Simulation summary

We ran r²SCAN on La2Ir2Si (C2/c) and found that its shear modulus G is 30 GPa and its modulus of elasticity in tension is 84 GPa.

When Sc2TeO6 (P321, trigonal) is calculated with r²SCAN, the shear modulus G is 73 GPa and the modulus of elasticity in tension is 191 GPa.

When La3Cu4Si4 (Immm, orthorhombic) is calculated with r²SCAN, the shear modulus G is 59 GPa and the modulus of elasticity in tension is 148 GPa.

We ran r²SCAN on face-centered cubic Co and found that its shear modulus G is 108 GPa and its modulus of elasticity in tension is 276 GPa. Measurements on it find a Young's modulus of 199.7 GPa (β (fcc), 298 K). Measurements on Co (P63/mmc) find a shear modulus of 75 GPa.

We ran r²SCAN on La3Sb5O12 (I-43m, cubic) and found that its shear modulus G is 38 GPa and its modulus of elasticity in tension is 94 GPa.

When Ti5Te4 (I4/m) is calculated with r2SCAN+rVV10, the shear modulus G is 30 GPa and the modulus of elasticity in tension is 70 GPa.

When La3Ga8 (Immm, orthorhombic) is calculated with r²SCAN, the shear modulus G is 50 GPa and the modulus of elasticity in tension is 121 GPa.

We ran r²SCAN on LaInO (P4/nmm, tetragonal) and found that its shear modulus G is 18 GPa and its modulus of elasticity in tension is 48 GPa.

We ran r²SCAN on Hf2CN (R-3m) and found that its shear modulus G is 199 GPa and its modulus of elasticity in tension is 477 GPa.

When Ti5CuBi3 (P63/mcm) is calculated with r2SCAN+rVV10, the shear modulus G is 66 GPa and the modulus of elasticity in tension is 166 GPa.

We ran r²SCAN on HfTaC2 (R-3m, rhombohedral) and found that its shear modulus G is 220 GPa and its modulus of elasticity in tension is 528 GPa. Experiment gives HfTaC2 (alloy, Fm-3m) a Young's modulus of 549 GPa (95.7% dense).

When Ga2GeO5 (Pnnm, orthorhombic) is calculated with r²SCAN, the shear modulus G is 63 GPa and the modulus of elasticity in tension is 163 GPa.